Simulation summary

At the r2SCAN meta-GGA level, the (100) surface of AuAsO$_3$ (C2/m, monoclinic) (t$_{film}$ = 9.7 Å) shows an electron affinity (EA) of 5.71 eV.

At the r2SCAN meta-GGA level, RuCo$_4$Ni$_2$ (I4mm, tetragonal) shows a density of states N(E) averaged over approximately E$_F$ ± 0.2 eV of 0.952 states/eV per atom, an electron spin polarization in an energy window around E$_F$ of -47.49 % and a maximum atom-resolved spin moment of 1.974 μ_B.

At the Hartree-Fock level, Rb$_2$K$_4$Tl$_2$SeCl$_7$ (P1, triclinic) (intermediate pair) shows a calculated max. energy gap near E$_F$ of 8.285 eV and a calculated energy separation between the highest filled and lowest empty states of 8.285 eV.

According to r2SCAN meta-GGA, the (100) surface of ZrMoGe (Pnma) (3.5 Å film) has a vacuum work function of 3.34 eV.

According to DFT (PBEsol), the (11-20) surface of SrBiO3 (R-3) (12.2 Å film) has an electron affinity (EA) of 4.13 eV.

According to vdW-DF-cx, Lu$_3$Te$_2$SeH$_3$ (R32, rhombohedral) has a Debye temperature (elastic) of 329.2 K.

According to r2SCAN meta-GGA, a neutral Cd vacancy in Rb$_2$CaCdF$_6$ (Fm$\bar{3}$m, cubic) (40-atom supercell, referenced to the pure elements) has a formation enthalpy of 9.60 eV.

In experiments on undoped CaSnO3 (R-3), the band gap is 4.4 eV (powder, optical absorption). According to r2SCAN0, Gd substituting for Ca in ilmenite-type calcium stannate (25% Gd-doped) has a calculated max. energy gap near E$_F$ of 4.656 eV and a calculated energy separation between the highest filled and lowest empty states of 0.000 eV.

At the r2SCAN meta-GGA level, As substituting for Se in AgAlGeSe4 (I-4) (1 in 20) shows a substitution energy of 1.62 eV.

According to SOGGA, Fe$_2$Pt$_2$PdMn$_2$Ni (C2/m, monoclinic) has a density of states N(E) averaged over approximately E$_F$ ± 0.4 eV of 1.110 states/eV per atom, an electron spin polarization in an energy window around E$_F$ of -14.62 % and a maximum atom-resolved spin moment of 3.154 μ_B.

At the optB88-vdW level, the (100) surface of LaZnRhGe$_2$ (I$\bar{4}$m2, tetragonal) (t$_{film}$ = 8.3 Å) shows a density of states N(E) averaged over approximately E$_F$ ± 0.2 eV of 0.613 states/eV per atom.

At the DFT (PBEsol) level, the (100) surface of BaMgGa3 (I-4m2) (13.5 Å film) shows a density of states N(E) averaged over approximately E$_F$ ± 0.2 eV of 0.457 states/eV per atom.

According to HSE06 hybrid DFT, the (010) surface of BaN$_3$Cl (P2$_1$/m, monoclinic) (t$_{film}$ = 4.4 Å) has an electron affinity (EA) of 1.59 eV.

According to r2SCAN meta-GGA, a neutral Ti antisite on the Y site in Mg$_6$YTi (P4/mmm, tetragonal) (supercell size: 32 atoms) has a density of states N(E) averaged over approximately E$_F$ ± 0.4 eV of 0.590 states/eV per atom, an electron spin polarization in an energy window around E$_F$ of -6.47 %, a total spin magnetic moment of the cell of 10.07 μ_B and a maximum atom-resolved spin moment of 1.743 μ_B.

According to DFT (PBEsol), a neutral Zn vacancy (site 5 of 5) in Cd3Zn5Se8 (Pmm2) (32-atom cell) (remark: doubtful: the moment doesn't fit the electron count, so bands are partly filled on this k-mesh) has a calculated max. energy gap near E$_F$ of 0.630 eV and a calculated energy separation between the highest filled and lowest empty states of 0.000 eV.

At the r2SCAN meta-GGA level, Sb substituting for Ag (site 2 of 2) in AuAg$_2$GeSe$_4$ (I$\bar{4}$, tetragonal) (1/8 substitution) shows a substitution energy of -0.26 eV.

According to HSE12s, RhCoZnAl (F$\bar{4}$3m, cubic) has a density of states N(E) averaged over approximately E$_F$ ± 0.2 eV of 0.249 states/eV per atom and an average Fermi velocity of 8.686 10⁵ m/s.

At the optPBE-vdW level, Ti$_3$VPd$_8$ (C2/m, monoclinic) shows a magnetization M of 0.12 μ_B/atom.

At the HSE06 hybrid DFT level, YMoN3 (P21/m) shows a shortest interatomic distance of 1.754 Å.

At the HSE06 hybrid DFT level, K2HTiF7 (P21/m) shows a unit-cell parameter a of 6.159 Å, a lattice parameter b of 6.027 Å and a cell length c of 9.240 Å.

According to r2SCAN meta-GGA, Mg4Ga2N (I41/amd) has a unit-cell parameter a of 4.226 Å, a cell length c of 25.27 Å, a mass per unit volume of 3.689 g/cm³, an average distance from each atom to its closest neighbor of 2.285 Å and a shortest interatomic distance of 2.105 Å.

At the DFT (PBEsol) level, a neutral O vacancy (site 1 of 2) in Zr$_8$CO$_3$ (C2/m, monoclinic) (supercell size: 36 atoms) shows a density of states N(E) averaged over approximately E$_F$ ± 0.4 eV of 0.701 states/eV per atom.

At the PBEsol+D3 level, a sheet of InGeTe3 shows a valence band maximum below the vacuum level of 5.18 eV.

At the BEEF-vdW level, CoPd$_7$ (Fm$\bar{3}$m, cubic) shows a density of states N(E) averaged over approximately E$_F$ ± 0.4 eV of 1.397 states/eV per atom, an electron spin polarization in an energy window around E$_F$ of -42.25 % and a maximum atom-resolved spin moment of 2.156 μ_B.